formula & symmetry & case & method & remark & result & experiment \\
\hline
MnWO4 & P2/c & - & rVV10 & - & K0 130 GPa & bulk modulus = 131 GPa (single crystal, high-pressure single-crystal diffraction of Macavei and Schulz) \\
Cu3PS4 & Pmn21 & - & r²SCAN0 & - & theoretical minimum direct band gap 3.54 eV & - \\
bowieite (rhodium sesquisulfide) & - & - & BEEF-vdW & - & lattice parameter along the a axis 8.601 Å; b 6.072 Å; unit-cell parameter c 6.221 Å & a = 8.462, b = 5.985, c = 6.138 Å (diffraction, on the paper's own axes) \\
rutile-type ferrous fluoride & - & cell and ions relaxed in r2SCAN+U & RPA & - & K0 107 GPa & bulk modulus = 101 GPa (rutile, ultrasonic) \\
hypodiboric acid & P2_1/c & - & DFT-HSE06 & - & theoretical E_gap 6.40 eV & - \\
lawrencite (iron(II) chloride) & - & - & PBE0 & - & high-frequency relative permittivity 2.93 & - \\
scheelite-type PbWO4 & I41/a & - & vdW-DF2 & - & formation energy -2.29 eV per atom & formation enthalpy = -1121 kJ/mol (298 K, Kubaschewski's thermochemical tables) \\
rhombohedral TiF3 & R-3c & - & revTPSS & - & formation energy -3.29 eV per atom & formation enthalpy = -1412.1 kJ/mol (298 K) \\
beta-triniobium octabromide & - & - & r²SCAN0 & - & formation energy -1.23 eV per atom & - \\
Sr-122 & I4/mmm & - & rVV10 & - & Fe spin magnetic moment ms 1.80 μ_B & ordered moment = 0.94 μB (for Fe) \\
dimercury dichloride & I4/mmm & - & PBE+D3 & - & lattice parameter along the a axis 4.492 Å; unit-cell parameter c 11.012 Å & a = 4.478, c = 10.91 Å (calomel, 299 K, X-ray diffraction) \\
chalcopyrite zinc tin phosphide & I-42d & - & rVV10 & without LO-TO splitting & maximum zone-center phonon frequency (no LO-TO splitting) 335 cm⁻¹ & - \\
Nb2Tl4S11 & P-1 & - & revPBE+D3 & D3 may have made this false; it relaxed far from the starting structure & lattice parameter along the a axis 8.550 Å; b 8.727 Å; unit-cell parameter c 13.554 Å; angle between the b and c axes 69.77 °; unit cell parameter beta 87.26 °; interaxial angle gamma 85.18 ° & - \\
mercuric sulfate & Pmn2_1 & - & PET-MAD (a learned potential that was trained on r²SCAN), at its own relaxed structure and not DFT's & - & mean atomic volume 12.8 A^3/atom & volume = 12.65 Å³/atom (diffraction) \\
Ir2Lu & Fd-3m & - & optB86b-vdW & - & mean atomic volume 17.4 A^3/atom & volume = 17.18 Å³/atom (diffraction) \\
manganese phosphorus trisulfide & C2/m & - & r²SCAN0 & - & lattice parameter along the a axis 6.088 Å; b 10.547 Å; unit-cell parameter c 7.065 Å; unit cell parameter beta 106.39 ° & a = 6.08 Å (on the paper's own axes) \\
paramelaconite (Cu4O3) & - & geometry optimized with r2SCAN & r²SCAN with independent particles and HSE06's gap, where absorption reaches 1 per μm & - & theoretical Eg^opt 2.57 eV & Cu4O3 (I41/amd): optical gap = 1.37 eV (the onset of strong absorption, above a weaker tail, at room temperature, by optical absorption, on a film) \\
zinc-blende gallium(III) nitride & - & - & vdW-DF-cx & - & formation energy -0.59 eV per atom & GaN (P63mc): formation enthalpy = -160 kJ/mol (298 K, thermochemical tables) \\
BiTeI & P3m1 & - & PBE+D3 & - & static εr 27.3 & - \\
tetragonal platinum monosulfide & - & geometry optimized with r2SCAN & r²SCAN0 & - & theoretical E_gap 2.54 eV & optical gap = 0.8 eV (tetragonal, B17, polycrystal) \\
grossular garnet Al2Ca3Si3O12 & - & - & HSEsol & of the electrons alone, at long wavelengths & refractive index 1.73; optical birefringence 0.000 & refractive index = 1.734 (grossular garnet, at 589 nm) \\
MoF5 & C2/m & - & B3LYP & it relaxed far from the starting structure & Mo spin magnetic moment ms 0.48 μ_B & - \\
CoSb3 & Im-3 & - & RPBE & - & G_iso 55.2 GPa; effective isotropic Young modulus Y 134 GPa; isotropic Poisson ratio ν 0.215; elastic constant C11 170 GPa; elastic constant C12 32.6 GPa; elastic constant C13 32.6 GPa & shear modulus = 57 GPa (skutterudite, 298 K, 95% dense), Young's modulus = 148 GPa (skutterudite, 298 K, 99% dense), Poisson's ratio = 0.22 \\
hcp scandium & - & - & revPBE & - & elastic constant C33 78.5 GPa; elastic constant C44 33.6 GPa; elastic constant C66 28.9 GPa & C33 = 107 GPa (hexagonal, single crystal, 298 K), C44 = 27.7 GPa (α, hcp, 300 K), C66 = 29.8 GPa (hcp, 300 K) \\
tetragonal Mo5Si3 & I4/mcm & - & r²SCAN+rVV10 & - & magnetic moment per atom 0.00 μB/atom & - \\
rubidium tetrachloroaurate & C2/c & geometry optimized at the r²SCAN+rVV10 level & evGW0 & - & theoretical E_gap 4.71 eV & optical gap = 2.37 eV (layered ABX4 type, monoclinic, powder absorption spectroscopy) \\
praseodymium hexaboride & Pm-3m & - & r²SCAN-L & - & lattice parameter along the a axis 4.139 Å & a = 4.132 Å (cubic) \\
Pb3(B3O7)(NO3) & Pnma & - & BEEF-vdW & - & theoretical E_gap 3.20 eV & - \\
GdRu2 & P63/mmc & - & AM05 & - & Gd spin magnetic moment ms 6.96 μ_B; Ru spin magnetic moment ms 0.12 μ_B & - \\
lacunar spinel GaV4Se8 & F-43m & - & DFT-HSE06 & - & mean atomic volume 21.1 A^3/atom & volume = 20.02 Å³/atom (diffraction) \\
alpha-WB & I41/amd & - & HSEsol & - & K0 385 GPa & bulk modulus = 381 GPa (powder, radial X-ray diffraction in a diamond anvil cell to 36 GPa) \\
caesium carbonate & P2_1/c & - & r²SCAN+D3 & - & mean atomic volume 20.7 A^3/atom & volume = 21.21 Å³/atom (diffraction) \\